When Ga3AlSb4 (P-4m2) is calculated with hybrid DFT (HSE06), the computed electronic band gap is 1.02 eV.
We ran DFT (LDA) on half-Heusler HfPtGe (F-43m) and found that its E_form is -1.00 eV/atom.
When Pb3CdSSe3 (Imm2) (+1% biaxial strain in the (001) plane) is calculated with rVV10, the atomic volume is 28.6 Å³ per atom.
When tetragonal GaPt2Sc (I-4m2) is calculated with DFT-PBEsol, the density of states within about 0.2 eV of the Fermi energy is 0.339 states/eV per atom, the average band velocity magnitude at EF is 6.235 10⁵ m/s, the shear modulus (VRH average) is 41.77 GPa, the aggregate Young's modulus Y (VRH) is 116.1 GPa, the elastic modulus C11 is 223.4 GPa and the elastic modulus C12 is 175.9 GPa.
When AgZnInSe3 (P1) is calculated with DFT (LDA), the computed electronic band gap is 0.00 eV.
We ran DFT (r2SCAN) on monoclinic Pb2Au2LiNaTe4 (P2) and found that its min. optical phonon freq. at Γ (imag. as negative) is 20.21 cm-1.
We ran DFT (r2SCAN) on W (Im-3m) (-0.5% uniaxial strain along [111]) and found that its atomic volume is 15.9 Å³ per atom. In experiments on unstrained W (Im-3m), the volume is 15.85 Å³/atom (diffraction).
When tetragonal InPd2Au (P4/mmm) is calculated with PET-OMAD-S (machine-learned potential), the E_form is -0.45 eV/atom.
When cubic VKBr6 (F-43m) is calculated with DFT (LDA), the E_form is -1.27 eV/atom.
We ran DFT-PBEsol on SrNiAuCd (R3m) (+1.5% biaxial strain in the (11-20) plane) and found that its min. optical phonon freq. at Γ (imag. as negative) is 68.32 cm-1.
When CaAlIn (I4/mmm) is calculated with DFT-PBEsol, the K0 is 45 GPa.
We ran DFT (r2SCAN) on cubic CaBa (Pm-3m) and found that its crystal density is 2.697 g/cm^3, its average nearest-neighbour interatomic distance is 4.140 Å, its lattice constant a is 4.780 Å and its ⟨dNN⟩ (Ca site, 8-fold coordination) is 4.140 Å.